caoxite (CaC2O4·3H2O): theory against experiment

### Volume
| source | value | notes |
|---|---|---|
| r²SCAN+rVV10 | 9.64 Å³/atom | calculated |
| measured | 10.11 Å³/atom | diffraction |
| measured | 10.15 Å³/atom | diffraction |